Formula	Space group	System	Theory	Remark	Calculated minimum direct band gap [eV]	expt.
tetragonal Sr4As2O	#139	-	r2SCANh	-	2.128	-
ideal beta-cristobalite germanium(IV) oxide	-	-	GW (G0W0 from PBE)	-	5.897	GeO2 (rutile, P42/mnm): band gap = 4.6 eV (single crystal, spectroscopic ellipsometry)
orthorhombic ordered CsBaCl2.5Br0.5	#65	-	GGA-PBEsol	-	4.485	-
cubic ordered Sr0.5Ca0.5Ti0.5Zr0.5O3	#216	-	GGA-PBE	-	2.420	-
tetragonal BaFCl	#129	-	PBEsol+D3(BJ)	-	5.175	-
orthorhombic strontium diiodide	#62	uniaxial strain ε = +1.5% along [100]	HSE06@PBE	-	4.688	-
GaIn5P3As3	P3m1	-	HSEsol	-	0.654	-
orthorhombic ordered CdS0.75Se0.25	#38	-	LDA	-	0.504	-
YPb2NbO6	Amm2	on the lattice of LaPb2NbO6	GGA-PBEsol	-	3.082	-
Sc2SSe2	-	atomically thin sheet	GGA-PBE	-	1.902	-
HfSnS4	-	sheet	HSE03	-	1.629	-
tetragonal ordered In0.75Ga0.25As0.5P0.5	#115	-	LAK	-	0.861	-
LaScO3	P3m1	-	r²SCAN	-	3.022	LaScO3 (Pnma): band gap = 6.0 eV (onset of optical conductivity)
matlockite PbFCl	-	at 2 GPa	PBE0	-	5.383	PbFCl (P4/nmm) at ambient pressure: band gap = 5.2 eV (single crystal, reflection spectroscopy)
hexagonal titanium orthosilicate	#187	-	HSE	-	5.495	-
CuPt-ordered InP0.5As0.5	-	-	LDA	doubtful: the gap is so narrow that the bands may be crossed or inverted	0.080	-
tetragonal PbCaZr2O6	#123	-	revPBE	-	2.996	-
La2LuAlO6	C2/m	-	HSE06@PBE	-	6.186	-
MoWS4	P-6m2	+1% biaxial strain in the (0001) plane	HSE	-	1.869	unstrained MoWS4 (alloy, P63/mmc): smallest direct gap = 1.92 eV (80 K, reflectance)
MgZn3S2Se2	P3m1	at 2 GPa	GGA-PBEsol	-	1.799	-
tetragonal lead scandium tantalum oxide	#123	-	PW91	-	2.065	-
orthorhombic indium orthovanadate	#65	at 15 GPa	r²SCAN	-	1.049	-
trigonal ordered Hf0.5Zr0.5S0.75Se1.25	#156	ε_biax = +3% in the (0001) plane	GGA-PBE	-	0.943	-
RbMgF3	Pm-3m	on the lattice of CsMgF3	LDA	-	6.911	-